DFT results

- SnTaF6 (tin tantalum fluoride) [#225]: DFT-r2SCAN (remark: without LO-TO splitting) highest zone-center phonon 493 cm⁻¹
- ScNbO4 (scandium niobium oxide) [#15]: DFT-HSE06 theoretical band gap 4.93 eV; vs experimental value: ScNbO4 (monoclinic wolframite-type, P2/c): band gap 4.8 eV (powder, UV-vis diffuse reflectance)
- ordered CdS0.2Se0.8 [#82]: Stillinger-Weber (force field) lowest optical phonon at the zone centre (negative if imaginary) 99.90 cm⁻¹
- Cd5S3Te2 [I-4m2], -2.25% uniaxial strain along [001], other dimensions held: PET-OMAD-S+D3(BJ) (machine-learned potential) lowest optical phonon at the zone centre (negative if imaginary) 23.65 cm⁻¹
- BaSr2Tl4O9 (barium strontium thallium oxide) [#155]: DFT-PBEsol formation energy -1.48 eV per atom
- intermetallic V3Pd6ZnCd2 [#65]: DFT-PBEsol density of states within about 0.4 eV of the Fermi level 0.712 states/eV per atom, largest spin moment on one atom 0.178 μB, energy of mixing from VPd2Zn and VPd2Cd in the P4/mmm structure 11.26 meV/atom
- OsRbCsO2F4 [#8]: SevenNet-l3i5 (machine-learned potential) volume 18.9 Å³ per atom
- LiC2O2 [#12], +2% equibiaxial strain in (010), other strain components zero: DFT-HSE06 lowest optical phonon at the zone centre (negative if imaginary) 93.43 cm⁻¹
- Sc3CoAl3Ge2 (scandium cobalt aluminum germanide) [#189]: DFT-PBEsol formation energy -0.78 eV per atom
- CsTlIn2I4 (cesium thallium indium iodide) [#10], uniaxially strained by -1% along [010]: DFT-r2SCAN energy relative to the unstrained cell 0.114 meV/atom, uniaxial stress, positive in tension -0.077 GPa
- BeCd2S2Te [#119]: r2SCAN+rVV10 formation energy -0.71 eV per atom
- intermetallic AuBe [#198]: SG4 (remark: doubtful: the k-mesh, or the interpolation on it, may be too coarse) density of states within about 0.2 eV of the Fermi level 0.232 states/eV per atom